DFT results

Formula  Space group  Case  Functional  Volume [Å³/atom]  observed
Ca4Si3B18  I-4m2  -  r2SCAN  11.7  -
orthorhombic NiZr3Si3  Pnma, No. 62  treated as non-magnetic  r2SCAN  18.6  -
rhombohedral Ta10Te5Se14  R3, No. 146  -  r2SCAN+rVV10  23.0  -
cubic SnZnCuNi  F-43m, No. 216  -  r2SCAN  14.0  -
monoclinic Nb4TaS4  Pm, No. 6  -  r2SCAN  16.0  -
orthorhombic PtIr7B8Br  Pmmn, No. 59  -  r2SCAN  14.1  -
LiAg2SbS4  I-4  -  r2SCAN+rVV10  22.8  -
orthorhombic GaCoGe  Pnma, No. 62  -  r2SCAN  13.6  -
trigonal Al2CaC2  P-3m1, No. 164  -  r2SCAN+rVV10  12.9  -
cubic PdErAs  F-43m, No. 216  -  r2SCAN  20.7  -
hexagonal NbTaK2Te4  P-6m2, No. 187  -  r2SCAN+rVV10  27.7  -
Sm2Zr2O7  Fd-3m  -  r2SCAN  13.6  -
orthorhombic Lu2SrSe4  Pnma, No. 62  -  r2SCAN  26.8  -
tetragonal Ca4SrO5  I4/m, No. 87  -  r2SCAN  14.5  -
monoclinic Pt56IrCo15  C2/m, No. 12  -  r2SCAN  14.6  -
orthorhombic CsAsSeS5  Pmn21, No. 31  -  r2SCAN+rVV10  29.2  -
tetragonal NiSb2O6  P42/mnm, No. 136  -  HSE06  11.1  -
rhombohedral Al2NiSe  R-3m, No. 166  -  r2SCAN  18.0  -
KMo2(PO4)3  P212121  -  r2SCAN+U  13.9  -
orthorhombic In3Sc3Se4S2  Cmcm, No. 63  -  r2SCAN+rVV10  23.9  -
Na2YIr4Si4  I4/mmm  -  r2SCAN  17.8  -
YCl3  P63/mmc  -  r2SCAN+D4  32.9  YCl3 (C2/m): volume = 31.05 Å³/atom (diffraction)
orthorhombic Ni4V5NbSi2  Imma, No. 74  -  r2SCAN  12.8  -
cubic Ag3BF4Te  P213, No. 198  -  r2SCAN+rVV10  16.2  -